First-principles data

Within r2SCAN, RbTlI₂ [R3̄m] is found to have a second-order elastic constant C44 of 10.89 GPa, a ν (Hill average) of 0.312, a longitudinal sound speed in the polycrystalline material of 2.113 km/s, an isotropic aggregate VS of 1.105 km/s and a Debye temperature ΘD from the average sound velocity of 101.7 K.
CsRbHCl [R3m] was studied in SevenNet-l3i5 (machine-learned potential), where its second-order elastic constant C44 equals 7.56 GPa, its ν (Hill average) equals 0.028, its longitudinal sound speed in the polycrystalline material equals 2.112 km/s, its isotropic aggregate VS equals 1.472 km/s and its Debye temperature ΘD from the average sound velocity equals 143.7 K.
Hg₂SnSiAs₄ [I4̄] was studied in PBEsol, where its second-order elastic constant C44 equals 36.52 GPa, its ν (Hill average) equals 0.306, its longitudinal sound speed in the polycrystalline material equals 3.765 km/s, its isotropic aggregate VS equals 1.989 km/s and its Debye temperature ΘD from the average sound velocity equals 223.7 K.
Sc2Zn2Al [P4/mbm] was studied in PET-OMAD-S (machine-learned potential), where its second-order elastic constant C44 equals 67.15 GPa, its ν (Hill average) equals 0.257, its longitudinal sound speed in the polycrystalline material equals 5.571 km/s, its isotropic aggregate VS equals 3.186 km/s and its Debye temperature ΘD from the average sound velocity equals 401.9 K.
HfTiAuCu [P4mm] was studied in MACE-MPA-0 (machine-learned potential), where its second-order elastic constant C44 equals 87.81 GPa and its ν (Hill average) equals 0.308.
Within PET-MAD-S 1.6 (machine-learned potential), perovskite RbCuF₃ [I4/mcm] is found to have a second-order elastic constant C44 of 32.94 GPa, a highest zone-center phonon frequency of the computed cell of 495.8 1/cm, a ν (Hill average) of 0.318, a longitudinal sound speed in the polycrystalline material of 3.678 km/s, an isotropic aggregate VS of 1.899 km/s and a Debye temperature ΘD from the average sound velocity of 262.2 K.
CrFe₅Al₄ [P4/mmm] was studied in PET-OMat-S (machine-learned potential), where its second-order elastic constant C44 equals 133.4 GPa, its ν (Hill average) equals 0.272, its longitudinal sound speed in the polycrystalline material equals 6.991 km/s, its isotropic aggregate VS equals 3.913 km/s and its Debye temperature ΘD from the average sound velocity equals 572.7 K.
Sc₃RhNi₂Sn₃ [P6̄2m] was studied in PET-OMat-S (machine-learned potential), where its second-order elastic constant C44 equals 76.91 GPa, its ν (Hill average) equals 0.280, its longitudinal sound speed in the polycrystalline material equals 5.153 km/s, its isotropic aggregate VS equals 2.846 km/s and its Debye temperature ΘD from the average sound velocity equals 357.8 K.
GaAl₅P₄As₂ [P3m1] was studied in GFN1-xTB (tight binding), where its second-order elastic constant C44 equals 30.02 GPa, its ν (Hill average) equals 0.282 and its empirically estimated Vickers hardness equals 5.212 GPa.
Cs₂AgAuF₆ [I4/mmm] was studied in PBEsol, where its second-order elastic constant C44 equals 9.63 GPa, its ν (Hill average) equals 0.327, its longitudinal sound speed in the polycrystalline material equals 2.823 km/s, its isotropic aggregate VS equals 1.432 km/s, its Debye temperature ΘD from the average sound velocity equals 180.0 K and its reciprocal of the direction-averaged inverse hole effective mass equals 0.765 mₑ.
Within MACE-MPA-0+D3(BJ) (machine-learned potential), InAl4PSb4 [I-4] is found to have a second-order elastic constant C44 of 35.19 GPa, a ν (Hill average) of 0.312, an empirically estimated Vickers hardness of 3.843 GPa, a longitudinal sound speed in the polycrystalline material of 4.575 km/s, an isotropic aggregate VS of 2.390 km/s and a Debye temperature ΘD from the average sound velocity of 263.4 K.
ScNi2Ge3 [I4/mmm] was studied in PET-OMat-S (machine-learned potential), where its second-order elastic constant C44 equals 44.99 GPa, its ν (Hill average) equals 0.324, its longitudinal sound speed in the polycrystalline material equals 5.122 km/s, its isotropic aggregate VS equals 2.614 km/s and its Debye temperature ΘD from the average sound velocity equals 347.2 K.
Ca₂HFCl₂ [P4̄m2] was studied in r2SCAN+D3(BJ), where its second-order elastic constant C44 equals 38.53 GPa, its ν (Hill average) equals 0.261, its longitudinal sound speed in the polycrystalline material equals 5.852 km/s, its isotropic aggregate VS equals 3.330 km/s and its Debye temperature ΘD from the average sound velocity equals 432.1 K.
BaAu₂ZnIn [I4̄m2] was studied in PET-OMat-S (machine-learned potential), where its second-order elastic constant C44 equals 19.06 GPa, its ν (Hill average) equals 0.372, its longitudinal sound speed in the polycrystalline material equals 2.782 km/s, its isotropic aggregate VS equals 1.256 km/s and its Debye temperature ΘD from the average sound velocity equals 143.2 K.
MgCu2GeTe4 [I-42m] was studied in PET-OMAD-S (machine-learned potential), where its second-order elastic constant C44 equals 23.16 GPa and its ν (Hill average) equals 0.339.
Within PET-MAD-S 1.6 (machine-learned potential), Zr₃C [R3̄m] is found to have a second-order elastic constant C44 of 47.21 GPa and a ν (Hill average) of 0.243.
Zr2GaC [P63/mmc] was studied in SevenNet-0 (machine-learned potential), where its second-order elastic constant C44 equals 44.48 GPa, its ν (Hill average) equals 0.344, its longitudinal sound speed in the polycrystalline material equals 5.291 km/s, its isotropic aggregate VS equals 2.583 km/s and its Debye temperature ΘD from the average sound velocity equals 333.4 K.
Nb7Fe6 [R-3m] was studied in MACE-MPA-0 (machine-learned potential), where its second-order elastic constant C44 equals 44.58 GPa, its ν (Hill average) equals 0.368, its longitudinal sound speed in the polycrystalline material equals 5.483 km/s, its isotropic aggregate VS equals 2.509 km/s and its Debye temperature ΘD from the average sound velocity equals 342.7 K.
Within PET-OMat-S (machine-learned potential), Sc₄AsSe₃ [I4/mmm] is found to have a second-order elastic constant C44 of 26.55 GPa, a ν (Hill average) of 0.281, a longitudinal sound speed in the polycrystalline material of 5.223 km/s, an isotropic aggregate VS of 2.885 km/s and a Debye temperature ΘD from the average sound velocity of 348.9 K.
Within PET-OMAD-S (machine-learned potential), Sc₂HfGe₂ [P4/mbm] is found to have a second-order elastic constant C44 of 73.41 GPa, a ν (Hill average) of 0.233, a longitudinal sound speed in the polycrystalline material of 4.943 km/s, an isotropic aggregate VS of 2.915 km/s and a Debye temperature ΘD from the average sound velocity of 360.1 K.
La2Sc4Ge3O2 [I4/mmm] was studied in MACE-MPA-0 (machine-learned potential), where its second-order elastic constant C44 equals 38.91 GPa, its ν (Hill average) equals 0.222, its longitudinal sound speed in the polycrystalline material equals 5.006 km/s, its isotropic aggregate VS equals 2.992 km/s and its Debye temperature ΘD from the average sound velocity equals 358.1 K.
MgZrAl [P6̄2m] was studied in PET-OMat-S (machine-learned potential), where its second-order elastic constant C44 equals 74.85 GPa, its ν (Hill average) equals 0.227, its longitudinal sound speed in the polycrystalline material equals 6.247 km/s, its isotropic aggregate VS equals 3.715 km/s and its Debye temperature ΘD from the average sound velocity equals 450.6 K.
Within MACE-MPA-0 (machine-learned potential), TiIrGe [P6̄m2] is found to have a second-order elastic constant C44 of 47.67 GPa, a ν (Hill average) of 0.349, a longitudinal sound speed in the polycrystalline material of 5.028 km/s, an isotropic aggregate VS of 2.421 km/s and a Debye temperature ΘD from the average sound velocity of 327.6 K. When TiIrGe (Pnma) is measured, the Debye temperature is 399 K (polycrystal, calorimetric, T^3 term of low-temperature specific heat).
Within r2SCAN, CdZn₃Se₄ [I4̄2m] is found to have a second-order elastic constant C44 of 35.58 GPa, a ν (Hill average) of 0.318, a longitudinal sound speed in the polycrystalline material of 4.220 km/s, an isotropic aggregate VS of 2.180 km/s and a Debye temperature ΘD from the average sound velocity of 251.9 K.
Within PET-MAD-S 1.6+D3(BJ) (machine-learned potential), Cs2PtF4Br2 [I4/mmm] is found to have a second-order elastic constant C44 of 3.81 GPa, a highest zone-center phonon frequency of the computed cell of 544.7 1/cm, a ν (Hill average) of 0.303, a longitudinal sound speed in the polycrystalline material of 2.354 km/s, an isotropic aggregate VS of 1.250 km/s and a Debye temperature ΘD from the average sound velocity of 145.1 K.
Li₂PbGeCl₆ [R3] was studied in PET-OMAD-S (machine-learned potential), where its second-order elastic constant C44 equals 8.10 GPa, its ν (Hill average) equals 0.312, its longitudinal sound speed in the polycrystalline material equals 2.782 km/s, its isotropic aggregate VS equals 1.455 km/s and its Debye temperature ΘD from the average sound velocity equals 169.2 K.
Within PBEsol, Pb₂CdSnTe₄ [R3m] is found to have a second-order elastic constant C44 of 23.02 GPa, a ν (Hill average) of 0.323, a longitudinal sound speed in the polycrystalline material of 3.098 km/s, an isotropic aggregate VS of 1.586 km/s and a Debye temperature ΘD from the average sound velocity of 168.2 K.
Within PET-MAD-S 1.6 (machine-learned potential), KInH [R3̄m] is found to have a second-order elastic constant C44 of 9.06 GPa, a ν (Hill average) of 0.235, a longitudinal sound speed in the polycrystalline material of 3.317 km/s, an isotropic aggregate VS of 1.953 km/s and a Debye temperature ΘD from the average sound velocity of 217.7 K.
Sn2LaBi3Pb2O12 [R3] was studied in MACE-MPA-0+D3(BJ) (machine-learned potential), where its second-order elastic constant C44 equals 26.79 GPa, its highest zone-center phonon frequency of the computed cell equals 575.5 1/cm, its ν (Hill average) equals 0.317, its longitudinal sound speed in the polycrystalline material equals 3.487 km/s, its isotropic aggregate VS equals 1.805 km/s and its Debye temperature ΘD from the average sound velocity equals 238.2 K.
BaGeAs₂ [I4̄2d] was studied in PET-MAD-S 1.6 (machine-learned potential), where its second-order elastic constant C44 equals 18.89 GPa, its ν (Hill average) equals 0.304, its longitudinal sound speed in the polycrystalline material equals 3.663 km/s, its isotropic aggregate VS equals 1.942 km/s and its Debye temperature ΘD from the average sound velocity equals 211.5 K.
K₂MgGeSe₄ [I4̄2m] was studied in MACE-MPA-0 (machine-learned potential), where its second-order elastic constant C44 equals 1.56 GPa, its ν (Hill average) equals 0.366, its longitudinal sound speed in the polycrystalline material equals 2.758 km/s, its isotropic aggregate VS equals 1.269 km/s and its Debye temperature ΘD from the average sound velocity equals 139.6 K.
Within PET-OMAD-S+D3(BJ) (machine-learned potential), Al₅PSb₄ [R3m] is found to have a second-order elastic constant C44 of 25.32 GPa, a ν (Hill average) of 0.292, an empirically estimated Vickers hardness of 4.318 GPa, a longitudinal sound speed in the polycrystalline material of 4.863 km/s, an isotropic aggregate VS of 2.637 km/s and a Debye temperature ΘD from the average sound velocity of 294.3 K.